At the optB86b-vdW level, V4Au in I4/m (on the lattice of Ta4Au) shows an average DOS within approximately ±0.2 eV of the Fermi level of 1.351 states/eV per atom. According to optPBE-vdW, AlCu in P42/mmc (lattice parameters set to AgAl values) has an average DOS within approximately ±0.2 eV of the Fermi level of 0.344 states/eV per atom. According to r²SCAN, FeB in Cmcm (+2.4% biaxial strain in the (001) plane, other dimensions held) has an average DOS within approximately ±0.2 eV of the Fermi level of 0.481 states/eV per atom, a ⟨vF⟩ of 3.625 10⁵ m/s, a spin polarization near EF of -48.40 %, a maximum local spin moment of 2.167 μB, an elastic strain energy of 16.81 meV/atom and a mean in-plane stress (negative in compression) of 12.79 GPa. Measurements on unstrained FeB (Pnma) find an ordered moment of 1.1 μB (for Fe, 4 K, magnetisation). At the SOGGA level, Li3Tl in Fm-3m (at 4.5 GPa) shows an average DOS within approximately ±0.2 eV of the Fermi level of 0.345 states/eV per atom and a ⟨vF⟩ of 9.222 10⁵ m/s. At the PBEsol level, Al3Bi2GaN2 in Cmm2 shows an average DOS within approximately ±0.2 eV of the Fermi level of 0.225 states/eV per atom. At the r2SCAN+D3(BJ)-ATM level, AuPtRuV in Pmmm (+1.5% isotropic strain within the (100) plane) (remark: doubtful) shows an average DOS within approximately ±0.2 eV of the Fermi level of 0.742 states/eV per atom, a ⟨vF⟩ of 3.269 10⁵ m/s, a spin polarization near EF of 72.65 %, a maximum local spin moment of 1.658 μB, an elastic strain energy of 5.529 meV/atom and a mean in-plane stress (negative in compression) of 3.904 GPa. At the HSE06 level, Ga5Hf3 in Pmmm shows an average DOS within approximately ±0.2 eV of the Fermi level of 0.378 states/eV per atom, a G_VRH of 69.41 GPa, a Young's modulus E in the Hill approximation of 172.5 GPa, a Voigt-Reuss-Hill Poisson ratio ν_VRH of 0.243, a vL (polycrystal) of 4.444 km/s and a polycrystalline transverse sound velocity of 2.590 km/s. At the PBEsol level, Ga3LaSc2 in P4/mmm (+0.8% isotropic strain within the (001) plane) shows an average DOS within approximately ±0.2 eV of the Fermi level of 0.504 states/eV per atom, an elastic strain energy of 0.829 meV/atom and a mean in-plane stress (negative in compression) of 0.776 GPa. At the LDA level, Zr3Au2Ga in P4/mmm shows an average DOS within approximately ±0.2 eV of the Fermi level of 0.765 states/eV per atom. At the r²SCAN level, L21 AlNbRu2 (uniaxial strain ∥ [001]: -0.8%) shows an average DOS within approximately ±0.2 eV of the Fermi level of 0.047 states/eV per atom, an elastic strain energy of 1.077 meV/atom and a uniaxial stress (+ tensile, − compressive) of -2.972 GPa. According to HSE06, AgCaRh in Imma has an average DOS within approximately ±0.2 eV of the Fermi level of 0.510 states/eV per atom. At the r²SCAN level, C3V2Zr4 in P31m shows an average DOS within approximately ±0.2 eV of the Fermi level of 0.953 states/eV per atom. According to HSE06, Ge3Pd3Ti2W in Amm2 has an average DOS within approximately ±0.2 eV of the Fermi level of 0.469 states/eV per atom. At the OFR2 level, B19 VPt in Pmma shows an average DOS within approximately ±0.2 eV of the Fermi level of 0.969 states/eV per atom and a ⟨vF⟩ of 3.297 10⁵ m/s. At the r2SCAN+SOC level, RuAl3 in C2/c shows an average DOS within approximately ±0.2 eV of the Fermi level of 0.620 states/eV per atom. According to HSE06, Rh5Zn in P4/mmm (+0.8% isotropic strain within the (001) plane) has an average DOS within approximately ±0.2 eV of the Fermi level of 0.828 states/eV per atom, an elastic strain energy of 2.048 meV/atom and a mean in-plane stress (negative in compression) of 2.681 GPa. According to BEEF-vdW, CNNbRu in Amm2 has an average DOS within approximately ±0.2 eV of the Fermi level of 0.512 states/eV per atom. At the HSE06 level, Sc5Ru in C2/m shows an average DOS within approximately ±0.2 eV of the Fermi level of 0.744 states/eV per atom. According to WC, AuBaGaSn2 in I4mm has an average DOS within approximately ±0.2 eV of the Fermi level of 0.336 states/eV per atom. At the PBEsol level, BaPtZn in P63/mmc (uniaxial strain ∥ [11-20]: -1%) shows an average DOS within approximately ±0.2 eV of the Fermi level of 0.465 states/eV per atom, an elastic strain energy of 0.367 meV/atom and a uniaxial stress (+ tensile, − compressive) of -0.438 GPa. According to r2SCAN+SOC, Nb2Pd3 in Immm (uniaxial strain ∥ [010]: +1.5%) has an average DOS within approximately ±0.2 eV of the Fermi level of 0.696 states/eV per atom, an elastic strain energy of 1.820 meV/atom and a uniaxial stress (+ tensile, − compressive) of 2.392 GPa. At the LDA level, NiPtRu2 in Pmm2 shows an average DOS within approximately ±0.2 eV of the Fermi level of 1.056 states/eV per atom and a ⟨vF⟩ of 3.602 10⁵ m/s. According to SCAN, NaCdAs in P-6m2 has an average DOS within approximately ±0.2 eV of the Fermi level of 0.079 states/eV per atom. According to HSEsol, Cu2InO2ScTe2 in P4mm has an average DOS within approximately ±0.2 eV of the Fermi level of 0.195 states/eV per atom. At the OFR2 level, CuMgSr2 in P4mm shows an average DOS within approximately ±0.2 eV of the Fermi level of 0.555 states/eV per atom and a ⟨vF⟩ of 4.760 10⁵ m/s. At the WC level, YCu3Al2 in P6/mmm shows an average DOS within approximately ±0.2 eV of the Fermi level of 0.453 states/eV per atom. At the LDA level, Co2Cd2Ge in P-3m1 shows an average DOS within approximately ±0.2 eV of the Fermi level of 0.763 states/eV per atom. At the LDA level, CGeSiSn in R3m shows an average DOS within approximately ±0.2 eV of the Fermi level of 0.043 states/eV per atom. At the PBEsol level, AuNiRuV in Pmmm shows an average DOS within approximately ±0.2 eV of the Fermi level of 0.834 states/eV per atom, a ⟨vF⟩ of 2.392 10⁵ m/s, a spin polarization near EF of 34.09 %, a G_VRH of 116.6 GPa, a Young's modulus E in the Hill approximation of 302.1 GPa and a maximum local spin moment of 0.361 μB. According to LDA (VWN), PdSi2W in P4/mmm has an average DOS within approximately ±0.2 eV of the Fermi level of 0.524 states/eV per atom and a ⟨vF⟩ of 4.116 10⁵ m/s. At the rev-vdW-DF2 level, AsCu2 in P4/nmm shows an average DOS within approximately ±0.2 eV of the Fermi level of 0.331 states/eV per atom. According to r²SCAN, CuNi2Ti in P4/mmm has an average DOS within approximately ±0.2 eV of the Fermi level of 0.353 states/eV per atom, a ⟨vF⟩ of 4.670 10⁵ m/s, an unscreened plasma energy averaged over polarisation directions of 4.243 eV, an in-plane Drude plasma frequency of 4.782 eV, an unscreened plasma frequency along c of 2.876 eV and an orientation-averaged ρλ product of 13.74 10⁻¹⁶ Ω m².